Co3GaGe3 in P-1
functional: r²SCAN
cell volume per atom: 14 Å3/atom

Zr5C4Sb in P63/mmc
functional: r²SCAN
cell volume per atom: 15 Å3/atom

sodium niobate (NaNbO3) in I4/m
functional: r²SCAN
cell volume per atom: 16 Å3/atom
lab value: NaNbO3 (Pbcm): volume 11.88 Å³/atom (diffraction)

HfTi3Fe2Pd3Sn4 in P42mc
functional: r²SCAN
cell volume per atom: 19 Å3/atom

SnSiF in P1, treated as non-magnetic
functional: r²SCAN+rVV10
cell volume per atom: 21 Å3/atom

In2BiAs in I-42d
functional: r²SCAN+rVV10
cell volume per atom: 33 Å3/atom

Ni4AlAs3 in P-6m2
functional: r²SCAN
cell volume per atom: 14 Å3/atom

Au2HfS3 in P21/m
functional: r²SCAN+rVV10
cell volume per atom: 22 Å3/atom

Cs3Au3Bi2 in P21/m
functional: r²SCAN
cell volume per atom: 42 Å3/atom

Cu2TiO5 in C2/m
functional: r²SCAN
cell volume per atom: 11 Å3/atom

NaSrP in P4/nmm
functional: BEEF-vdW
cell volume per atom: 26 Å3/atom

LaMnRhO4 in P3
functional: r²SCAN+U
cell volume per atom: 12 Å3/atom

FeCoPd3Ge3 in P-31m
functional: r²SCAN
cell volume per atom: 14 Å3/atom

La2TbScO6 in P21/c, treated as non-magnetic
functional: r²SCAN+U
cell volume per atom: 14 Å3/atom

Mn6Si2B in P-62m
functional: r²SCAN
cell volume per atom: 12 Å3/atom

RbTiCdAs2 in P-4m2
functional: r²SCAN
cell volume per atom: 32 Å3/atom

Cu2Se3 in Cmc21
functional: HSE06+D3
cell volume per atom: 19 Å3/atom

CuZr2O5 in C2
functional: r²SCAN
cell volume per atom: 11 Å3/atom

CoGe7 in P-3m1
functional: r²SCAN
cell volume per atom: 20 Å3/atom

NiCoTe3 in P2/m
functional: r²SCAN+rVV10
cell volume per atom: 22 Å3/atom

Sc2TiSnO6 in P-3
functional: r²SCAN+rVV10
cell volume per atom: 14 Å3/atom

Sc2W in I4/mcm
functional: r²SCAN
cell volume per atom: 22 Å3/atom

LiGa3GeBiSb in P3m1
functional: r²SCAN+D4
cell volume per atom: 24 Å3/atom

Ga2N in P3m1
functional: r²SCAN
cell volume per atom: 14 Å3/atom

Mn3Ga2Si4 in Cmcm
functional: GGA-PBEsol
cell volume per atom: 13 Å3/atom

ScTi2Se6 in P-31m
functional: r²SCAN+rVV10
cell volume per atom: 23 Å3/atom

Ga8C in P63/mmc
functional: r²SCAN
cell volume per atom: 17 Å3/atom

Ca(BH4)2 in P-4n2
functional: r²SCAN
cell volume per atom: 11 Å3/atom

CaRuSb2Te6 in P2/m
functional: r²SCAN
cell volume per atom: 32 Å3/atom

MoMn3AlAs4 in Cm
functional: r²SCAN+rVV10
cell volume per atom: 18 Å3/atom

NaNi4O8 in C2/m
functional: r²SCAN
cell volume per atom: 9 Å3/atom

Be4As2Te in P42/nmc
functional: r²SCAN
cell volume per atom: 17 Å3/atom